formula & space group & case & method & result & experiment \\
\hline
stishovite (SiO$_2$) & P4$_2$/mnm, no. 136 & +3% strain applied along the [100] axis & BKS (force field) & cell volume per atom 7.7 Å^3/atom & unstrained SiO2 (P42/mnm): volume = 7.77 Å³/atom (diffraction) \\
HfSiO$_4$ & F$\bar{4}$3m, no. 216 & - & PBEsol & density 3.205 g/cm3; mean nearest-neighbour distance 1.685 Å; unit-cell edge length a 8.246 Å; ⟨d$_{NN}$⟩ (Hf site, 4-fold coordination) 1.936 Å & HfSiO4 (hafnon, I41/amd): density = 6.976 g/cm³ (X-ray) \\